r²SCAN gives YAgAl in P-62m, hexagonal a calculated Eg of 0.0 eV.

GGA-PBEsol predicts that InGaSSe2 in Cc, monoclinic (-0.5% (010) biaxial strain) has a calculated Eg of 1.0 eV.

GW (G0W0 from r2SCAN) predicts that epsilon-In2S3 has a calculated Eg of 1.4 eV. Experiment gives In2S3 (β, I41/amd) a band gap of 2.1 eV (indirect).

HSE gives Ge9C in R3m, rhombohedral (uniaxial strain ∥ [0001]: -1.6%) a calculated Eg of 0.0 eV.

r2SCAN+rVV10 gives TlF in P4/nmm, tetragonal a calculated Eg of 3.1 eV.

HISS gives In5P2AsNSb in Cm, monoclinic a calculated Eg of 0.0 eV.

HSE gives FeSn in Cmmm, orthorhombic a calculated Eg of 0.0 eV. Experiment gives FeSn (P6/mmm) a band gap of 0 eV (metallic, no gap).

HSE predicts that ZnScGaSe3Te in P1, triclinic (keeping the ZnAlGaSe3Te lattice) has a calculated Eg of 2.2 eV.

PBEsol+SOC gives CeCuOS in P4/nmm, tetragonal a calculated Eg of 0.0 eV.

HISS predicts that Zr2CN in P3m1, trigonal has a calculated Eg of 0.0 eV.

HSE gives HfWTiN3 in P-3m1, trigonal (keeping the HfZrTiN3 lattice) a calculated Eg of 0.0 eV.

HSE gives YBO2Se in Cmc21 a calculated Eg of 3.3 eV. Experimentally, YBO2Se (Cmc21) has a band gap of 3.45 eV (optical).

WC+SOC predicts that NaLi3Sr2Se4 in Cm, monoclinic has a calculated Eg of 2.6 eV.

r²SCAN gives RbKIn2PbSn in Imm2, orthorhombic a calculated Eg of 0.0 eV.

r2SCANh gives GeSi4C4Sn in I-4, tetragonal a calculated Eg of 1.8 eV.

HSE gives Sc6N3S2O in C2/m a calculated Eg of 0.0 eV.

GW (G0W0 from HSE06) predicts that MgCd3Hg2Se2Te4 in P1, triclinic has a calculated Eg of 1.3 eV.

DD-r2SCANH+SOC predicts that CaSbO2Cl in P21/m (-2% biaxial strain in the (001) plane) has a calculated Eg of 5.4 eV.

HSE predicts that SrCaSc4O8 in F-43m, cubic (+1.5% (110) biaxial strain) has a calculated Eg of 5.4 eV.

HSE gives TiHfAu in P-3m1, trigonal a calculated Eg of 0.0 eV.

HSE12 gives RbPtF6 in R-3, rhombohedral (keeping the KPtF6 lattice) a calculated Eg of 0.0 eV.

HISS predicts that FeCu4S4 in I-42m, tetragonal (uniaxial strain ∥ [001]: +1%) has a calculated Eg of 0.0 eV.

HSE gives InSb (remark: doubtful: the gap is so narrow that the bands may be crossed or inverted) a calculated Eg of 0.1 eV. When InSb (F-43m) is measured, the band gap is 0.16 eV.

r²SCAN predicts that CaIrAs in P-6m2, hexagonal has a calculated Eg of 0.0 eV.